Calculated properties

Experimentally, YbFe2O4 (R-3m) has a = 3.455, c = 25.054 Å (diffraction).
Q: What does B3LYP give for YbFe2O4 in R-3m?
A: The unit cell dimension a is 3.479 Å and the c-axis lattice parameter is 25.070 Å.

When LiFePO4 (Pnma) is measured, the refractive index is 1.7 (triphylite, at 589 nm, middle principal value) and the size of the birefringence is 0.008 (triphylite).
Task: estimate the hybrid DFT (HSE06) result for olivine LiFePO4 (on the r2SCAN structure) (remark: on the structure from r²SCAN, of the electrons alone, at long wavelengths).
Answer: optical index n 1.71 and n_max − n_min 0.0123

Experimentally, Ba3NiTa2O9 (P-3m1) has a = 5.755, c = 7.075 Å (diffraction).
Task: estimate the DFT (PBEsol) result for Ba3NiTa2O9 in P-3m1.
Answer: unit cell dimension a 5.715 Å and c-axis lattice parameter 7.034 Å

Task: estimate the r2SCAN+D4 result for BaLa2In2S7 in Pbam.
Answer: calculated minimum direct band gap 1.75 eV

Experiment gives Lu (P63/mmc) a longitudinal speed of sound of 2.765 km/s (293 K), a transverse speed of sound of 1.574 km/s (293 K) and a Debye temperature of 185 K (0 K, from elastic constants).
Task: estimate the DFT-LDA result for hcp Lu.
Answer: sound velocity, longitudinal 3.08 km/s, shear wave velocity 1.84 km/s and characteristic Debye temperature Θ 205 K

As measured, BiTeI (P3m1) has a = 4.339, c = 6.854 Å (hexagonal layered polar ambient-pressure phase, x-ray diffraction).
Q: What does vdW-DF-cx give for BiTeI in P3m1?
A: The unit cell dimension a is 4.336 Å and the c-axis lattice parameter is 6.868 Å.

Q: What does rev-vdW-DF2 give for Cs2HgCl4 in Pnma?
A: The G (polycrystalline average) is 3.56 GPa, the Young's modulus of a randomly oriented polycrystal is 9.74 GPa, the isotropic Poisson's ratio is 0.365, the second-order elastic constant C11 is 33.9 GPa, the second-order elastic constant C12 is 8.4 GPa and the second-order elastic constant C13 is 7.2 GPa.

As measured, TiO2 (P42/mnm) has a = 4.593 Å (rutile).
Q: What does PBE+D3 give for rutile (TiO2)?
A: The unit cell dimension a is 4.608 Å and the c-axis lattice parameter is 2.954 Å.

Measurements on CuSCN (Pbca) find a volume of 16.53 Å³/atom (diffraction).
Q: What does revTPSS give for α-CuSCN?
A: The volume per atom is 16.4 Å3/atom.

In experiments on Sb (R-3m), the bulk modulus is 38 GPa (adiabatic, ultrasonics).
Task: estimate the OFR2 result for rhombohedral Sb in R-3m.
Answer: B_0 51 GPa

In experiments on Cu3SbSe4 (I-42m), a = 5.654, c = 11.256 Å (tetragonal).
Task: estimate the r2SCAN0 result for Cu3SbSe4 in I-42m.
Answer: unit cell dimension a 5.653 Å and c-axis lattice parameter 11.281 Å

Task: estimate the r2SCAN0 result for alpha-Na2B4O7.
Answer: unit cell dimension a 6.483 Å, b lattice parameter 8.580 Å, c-axis lattice parameter 10.401 Å, lattice angle α 93.14 degrees, unit cell parameter beta 94.79 degrees and unit-cell parameter γ 90.56 degrees

Measurements on Ba2YInSe5 (Cmc21) find a volume of 29.37 Å³/atom (153 K, diffraction).
Q: What does optB86b-vdW give for Ba2YInSe5 in Cmc2_1?
A: The volume per atom is 29.5 Å3/atom.

Task: estimate the r2SCANh result for zircon-type LuVO4 in I41/amd (remark: the highest polar mode's).
Answer: long-wavelength transverse optical (TO) phonon frequency 837 cm^-1

Task: estimate the rev-vdW-DF2 result for alpha-quartz-type GaAsO4 in P3121.
Answer: calculated VBM–CBM gap 3.20 eV

In the lab, Nd4InSbS9 (P43212) shows a volume of 23.53 Å³/atom (293 K, diffraction).
Q: What does BLYP give for Nd4InSbS9 in P4_32_12?
A: The volume per atom is 26.5 Å3/atom.

When Li2In2GeSe6 (Cc) is measured, the band gap is 2.3 eV.
Q: What does MS2 give for Li2In2GeSe6 in Cc?
A: The calculated minimum direct band gap is 1.67 eV.

Q: What does hybrid DFT (HSE06) give for Pb3Bi(PO4)3 in Cc?
A: The enthalpy of formation is -1.96 eV atom⁻¹.

Measurements on RhPb (P6/mmm) find a formation enthalpy of -33 kJ/mol, or -0.171 eV/atom (high-temperature direct synthesis calorimetry).
Task: estimate the AM05 result for CoSn-type RhPb.
Answer: enthalpy of formation -0.05 eV atom⁻¹

Experiment gives InAs (F-43m) a longitudinal speed of sound of 4.2 km/s, a transverse speed of sound of 2.35 km/s and a Debye temperature of 249 K (sphalerite).
Task: estimate the PBE+D3 result for zinc-blende InAs in F-43m.
Answer: sound velocity, longitudinal 3.99 km/s, shear wave velocity 2.15 km/s and characteristic Debye temperature Θ 232 K

Task: estimate the r2SCANh result for BaB6 in Pm-3m.
Answer: calculated minimum direct band gap 0.46 eV

Experimentally, TiPtSn (F-43m) has a = 6.16 Å (diffraction).
Task: estimate the PBE0 result for half-Heusler TiPtSn.
Answer: unit cell dimension a 6.166 Å

When Tl2Cu2SnS4 (Ibam) is measured, the volume is 22.58 Å³/atom (175 K, diffraction).
Q: What does r2SCAN+D4 give for Tl2Cu2SnS4 in Ibam?
A: The volume per atom is 22.6 Å3/atom.

Q: What does DFT (r2SCAN) give for spinel CdCr2O4 in Fd-3m?
A: The enthalpy of formation is -2.13 eV atom⁻¹.

Q: What does revPBE give for KOH in P2_1/c?
A: The calculated minimum direct band gap is 2.61 eV.

Task: estimate the PBE0 result for Sr2SnS3F2 in Pnma (on the r2SCAN structure).
Answer: calculated minimum direct band gap 3.92 eV

Q: What does B3LYP give for wurtzite-derived Zn2PN3?
A: The volume per atom is 10.8 Å3/atom.

In experiments on Sn3N4 (Fd-3m), the band gap is 1.55 eV (γ, spinel).
Task: estimate the r2SCAN0 result for spinel Sn3N4 in Fd-3m.
Answer: calculated minimum direct band gap 2.90 eV

Task: estimate the r2SCAN+D3 result for ScF3 in Pm-3m.
Answer: static dielectric constant κ 7.4

When CsDyZnTe3 (Cmcm) is measured, the band gap is 2.12 eV (approximate value).
Task: estimate the hybrid DFT (HSE06) result for CsDyZnTe3 in Cmcm (on the r2SCAN+rVV10 structure) (remark: 4f levels left out).
Answer: calculated minimum direct band gap 2.09 eV

Experimentally, VBO3 (R-3c) has a volume of 8.64 Å³/atom (diffraction).
Q: What does rev-vdW-DF2 give for calcite-type VBO3?
A: The volume per atom is 8.9 Å3/atom.

When BaHgS2 (Pmc21) is measured, the volume is 27.86 Å³/atom (296 K, diffraction).
Q: What does revTPSS give for BaHgS2 in Pmc2_1?
A: The volume per atom is 28.1 Å3/atom.